Computed values

We ran the RPA on the volume (on r2SCAN's orbitals) on K2Ge(OH)6 (space group R-3) and found that its volume by the RPA is 9.75 Å³ per atom.
We ran the RPA on the volume (on r2SCAN's orbitals) on CaCu<sub>5</sub> (space group P6/mmm, No. 191) and found that its volume by the RPA is 15.08 Å³ per atom.
In experiments on LiBeN (P21/c), the volume is 8.58 Å³/atom (diffraction). We ran the RPA on the volume (on r2SCAN's orbitals) on LiBeN (space group P21/c) and found that its volume by the RPA is 8.41 Å³ per atom.
We ran the RPA on the volume (on r2SCAN's orbitals) on ScO(OH) (space group Pmn21) and found that its volume by the RPA is 9.52 Å³ per atom.
We ran the RPA on the volume (on r2SCAN's orbitals) on Li<sub>8</sub>PtO<sub>6</sub> (space group R-3, No. 148) and found that its volume by the RPA is 8.39 Å³ per atom.
When half-Heusler MgPdSb (space group F-43m) is calculated with the RPA on the volume (on r2SCAN's orbitals), the volume by the RPA is 20.45 Å³ per atom.
We ran the RPA on the volume (on r2SCAN's orbitals) on Al<sub>4</sub>SnO<sub>8</sub> (space group C2/m, No. 12) and found that its volume by the RPA is 10.60 Å³ per atom.
Experimentally, NbFeB (P-62m) has a volume of 11.22 Å³/atom (diffraction). We ran the RPA on the volume (on r2SCAN's orbitals) on NbFeB (space group P-62m, No. 189) and found that its volume by the RPA is 11.06 Å³ per atom.
In experiments on KAl2(PO4)2F·4H2O (Pba2), the volume is 9.66 Å³/atom (diffraction). We ran the RPA on the volume (on r2SCAN's orbitals) on minyulite (KAl<sub>2</sub>(PO<sub>4</sub>)<sub>2</sub>F·4H<sub>2</sub>O) and found that its volume by the RPA is 9.69 Å³ per atom.
Measurements on KSbB2O6 (Cc) find a volume of 12.15 Å³/atom (293 K, diffraction). We ran the RPA on the volume (on r2SCAN's orbitals) on KSbB2O6 (space group Cc) and found that its volume by the RPA is 12.19 Å³ per atom.
When Cu2SnSeS2 (space group Cmc21) is calculated with the RPA on the volume (on r2SCAN's orbitals), the volume by the RPA is 20.93 Å³ per atom.
Experiment gives Ag2PbP2O7 (P-1) a volume of 14.17 Å³/atom (diffraction). We ran the RPA on the volume (on r2SCAN's orbitals) on Ag<sub>2</sub>PbP<sub>2</sub>O<sub>7</sub> (space group P-1, No. 2) and found that its volume by the RPA is 13.93 Å³ per atom.